Calculated properties

At the DFT (r2SCAN) level, Mg₂Cd₂Se₃Te (No. 5) shows a bulk modulus B0 of 48 GPa. In the lab, SrHgGeSe4 (Ama2) at ambient pressure shows a band gap of 2.42 eV (powder). According to hybrid DFT (HSE06), SrHgGeSe₄ (No. 40) (at 1 GPa) has a theoretical electronic band gap of 2.03 eV. According to rSCAN, TlVF8 (Amm2) (+1% uniaxial strain along [001]) has an effective mass of electrons of 0.59 mₑ. At the DFT (r2SCAN) level, YAuTe₂ (No. 164) shows an atomic volume of 28.3 Å^3/atom. At the hybrid DFT (HSE06) level, CsCaP (No. 129) shows a formation energy from the elements of -0.86 eV per atom. At the hybrid DFT (HSE06) level, Ba₅Sn (No. 123) shows a D(E) averaged from about 0.2 eV below to about 0.2 eV above EF of 0.955 states/eV per atom. According to DFT (r2SCAN), NbTaSi₃C₅ (No. 156) has a theoretical electronic band gap of 0.00 eV. At the DFT (PBEsol) level, InGa₃P₄ (No. 115) (in the InAl₃P₄ lattice) shows an effective mass of electrons of 0.09 mₑ. At the OFR2 level, MnCo₇ (No. 225) shows a D(E) averaged from about 0.2 eV below to about 0.2 eV above EF of 1.048 states/eV per atom, a degree of spin polarisation around EF of -33.05 % and a maximum spin magnetic moment on a single atom of 2.818 μB. At the DFT (r2SCAN) level, W6Cu7 (R-3m) (+3% uniaxial strain along [1-100], other dimensions held) shows a D(E) averaged from about 0.4 eV below to about 0.4 eV above EF of 0.653 states/eV per atom, a strain energy Es of 11.95 meV atom⁻¹ and a stress along the uniaxial loading direction (positive for tension) of 9.735 GPa. At the DFT (r2SCAN) level, BaTa₂O₆ (No. 12) shows an effective mass of electrons of 1.11 mₑ. At the DFT (r2SCAN) level, NbMoCu₃Al₃ (No. 25) (-2.4% strain applied along the [001] axis) shows a D(E) averaged from about 0.2 eV below to about 0.2 eV above EF of 0.550 states/eV per atom, a strain energy Es of 2.805 meV atom⁻¹ and a stress along the uniaxial loading direction (positive for tension) of -2.333 GPa.